Computed values

ordered Sn0.1Si0.4Ge0.5 (I-4), uniaxially strained by -1.6% along [001]
functional: GFN1-xTB (tight binding)
energy relative to the unstrained cell: 1.362 meV/atom
uniaxial stress, positive in tension: -1.116 GPa

ordered In0.5Ga0.5N (P-4m2), ε_biax = -3% in the (001) plane, all other strains zero
functional: GW (G0W0 from PBE)
theoretical smallest direct gap: 0.966 eV
experimental value: In0.5Ga0.5N (alloy, wurtzite, P63mc): band gap 1.75 eV (film, 295 K, optical absorption)

PbAs2O2Te2 (R-3m)
functional: HSE06
theoretical smallest direct gap: 1.030 eV

Al4PAs2Sb (Pm)
functional: PBEsol
volume: 23.7 Å³ per atom

calomel (HgCl)
functional: r²SCAN+D3(BJ)
theoretical band gap: 2.67 eV
experimental value: band gap 3.5 eV

ordered Cd0.75Zn0.25Se (P3m1)
functional: PBE0@PBE
theoretical band gap: 2.27 eV

ordered Mo0.5W0.5N (Pmm2)
functional: PBEsol
density of states within about 0.2 eV of the Fermi level: 0.508 states/eV per atom
mean Fermi velocity: 5.614 10⁵ m/s

ZrWB4 (P-6m2), sheared by +3.6% between the [1-100] and [0001] axes
functional: PET-MAD-S 1.6 (machine-learned potential)
energy relative to the unstrained cell: 7.349 meV/atom
shear stress: 6.537 GPa

Na2LiFeF6 (P-3m1)
functional: PBE+U
remark: without LO-TO splitting
top optical phonon: 670 cm⁻¹

Mg3Cd4SeTe6 (Cm), (001) plane strained biaxially by +1%
functional: PBEsol
energy relative to the unstrained cell: 0.883 meV/atom
mean in-plane stress, positive in tension: 0.482 GPa

Co2SSe (P3m1)
functional: LDA
density of states within about 0.4 eV of the Fermi level: 0.948 states/eV per atom

ordered Cd0.25Hg0.75S0.25Te0.75 (Pmm2)
functional: PET-OMAD-S (machine-learned potential)
lowest optical phonon at the zone centre (negative if imaginary): 17.67 cm⁻¹

Sc4GaN5 (I4/mmm)
functional: PET-OMAD-S (machine-learned potential)
energy of formation: -1.68 eV per atom

Ba2LaNbO6 (C2/m)
functional: PW91
remark: doubtful
hole mass (harmonic mean over directions): 1.756 m_e

Sr2CaSn3O9 (P4/mmm), at 4.5 GPa
functional: r2SCAN
lattice constant a: 4.019 Å
lattice constant c: 12.05 Å
density: 6.103 g/cm³
mean distance to the nearest neighbour: 2.171 Å

ordered Cd0.4Zn0.6S0.6Te0.4 (R3m), (11-20) plane strained biaxially by +1%
functional: CHGNet 0.3.0+D3(BJ) (machine-learned potential)
volume: 25.0 Å³ per atom

B2 TiRu
functional: LAK
density of states within about 0.2 eV of the Fermi level: 0.216 states/eV per atom
mean Fermi velocity: 6.634 10⁵ m/s

H4CoO2BrCl (Cm), AFM stacking of FM (110) layers
functional: PBE
largest spin moment on one atom: 2.544 μB
energy relative to the ferromagnetic start: -16.74 meV per Co atom

ThS (Fm-3m)
functional: rVV10
density of states within about 0.2 eV of the Fermi level: 0.665 states/eV per atom
mean Fermi velocity: 5.756 10⁵ m/s
shear modulus (Hill average): 33.35 GPa
Young's modulus (Hill average): 91.20 GPa
elastic constant C11: 280.9 GPa
elastic constant C12: 31.26 GPa

ordered NiIn0.5Al0.5 (P4/mmm)
functional: PBE
density of states within about 0.2 eV of the Fermi level: 0.447 states/eV per atom
mean Fermi velocity: 6.950 10⁵ m/s

Ag2AuSn (P3m1)
functional: PBEsol
volume: 18.9 Å³ per atom

ScGe2GaTe5 (P3m1), at the lattice parameters of ScGe2SbTe5
functional: LDA
density of states within about 0.2 eV of the Fermi level: 0.421 states/eV per atom

ordered In0.6Al0.4P0.4As0.6 (R3m)
functional: MACE-MPA-0 (machine-learned potential)
bulk modulus: 66 GPa

In6PAs3Sb2 (P3m1), (0001) plane strained biaxially by +2.4%
functional: SevenNet-0 (machine-learned potential)
energy relative to the unstrained cell: 6.354 meV/atom
mean in-plane stress, positive in tension: 1.693 GPa

SrAl2TiO6 (Imm2), -1% biaxial strain in the (010) plane
functional: PBE
lattice constant a: 5.381 Å
lattice constant b: 7.569 Å
lattice constant c: 5.098 Å
density: 4.566 g/cm³
mean distance to the nearest neighbour: 1.919 Å
shortest distance from Sr to its first shell of neighbours: 2.267 Å

SbPbPO6 (P312), on the lattice of SbPbAsO6
functional: mBJ
mean electron mass: 0.47 electron masses

L12 NbRu3 (Pm-3m)
functional: PBEsol
density of states within about 0.2 eV of the Fermi level: 1.093 states/eV per atom
mean Fermi velocity: 4.962 10⁵ m/s

GaN, two-dimensional structure
functional: HSE06
electron affinity: 2.65 eV

Cs2LiInI6 (P4/mmm)
functional: PBEsol
volume: 41.0 Å³ per atom

ordered Sr0.5Ca0.5GaHF4 (I4/mmm)
functional: PBEsol
theoretical smallest direct gap: 4.526 eV

ZrRuN2 (P4/mmm), at the lattice parameters of ZrCrN2
functional: PBE
net moment: 0.13 μB per atom

ordered Zn0.5Cd0.5Sc2Se4 (C2)
functional: PBEsol
mean electron mass: 1.22 electron masses